Calculated properties

TiSiO4(100) surface (Cmmm, orthorhombic), film thickness 9.4 Å | HSE | ionisation energy 8.58 eV
ScSbSeTe2 (R3m, rhombohedral), two-dimensional crystal, 2-layer slab | r2SCAN+rVV10 (remark: doubtful) | E_vac − E_F 3.28 eV
InAs (P3m1, trigonal), V(In)^{×} defect, 36-atom simulation cell | r2SCAN+D3(BJ) (remark: doubtful: the moment doesn't fit the electron count, so bands are partly filled on this k-mesh) | M_tot per cell 0.869 μ_B | largest local magnetic moment (spin contribution) 0.073 μ_B
sulvanite Cu3VS4 | GGA-PBE | atomic volume 20.1 Å3/atom [experimental value: volume = 19.59 Å³/atom (diffraction)]
Zn3SSeTe(11-20) surface (P3m1, trigonal), film thickness 6.1 Å | GGA-PBEsol | calculated minimum direct band gap 1.886 eV
Sn3Si5Ge4 (P31m, trigonal) | GGA-PBEsol | electronic density of states near the Fermi level (within about 0.4 eV) 0.087 states/eV per atom | mixing enthalpy with respect to P3m1 SnGe3 and P3m1 SnSi3 14.45 meV/atom
cubic TiH2(110) surface, film thickness 10.8 Å | GGA-PBEsol | electronic density of states near the Fermi level (within about 0.2 eV) 0.531 states/eV per atom
Ag2CuAl2 (C2/m, monoclinic) | EAM (force field) | modulus of rigidity (Hill average) 37.19 GPa | E_VRH 101.3 GPa
Y3InN4 (R-3m, rhombohedral), V(In)^{×} defect, +1.2% equibiaxial strain in (0001) ∥ cubic {111}, supercell size: 32 atoms, pure elemental reservoirs | GGA-PBE | defect formation enthalpy ΔH_f 4.85 eV
Ru2GeSi(110) surface (P4/mmm, tetragonal), film thickness 8.3 Å | r²SCAN | electronic density of states near the Fermi level (within about 0.2 eV) 0.386 states/eV per atom
GaPO4 (I-4), (100) surface, 4.9 Å film | GGA-PBE (remark: doubtful: it includes the strain energy of another functional's geometry) | surface energy γ 0.85 J/m²
Y2In2GaN5 (C2/m, monoclinic) | MS2 | calculated energy band gap 1.39 eV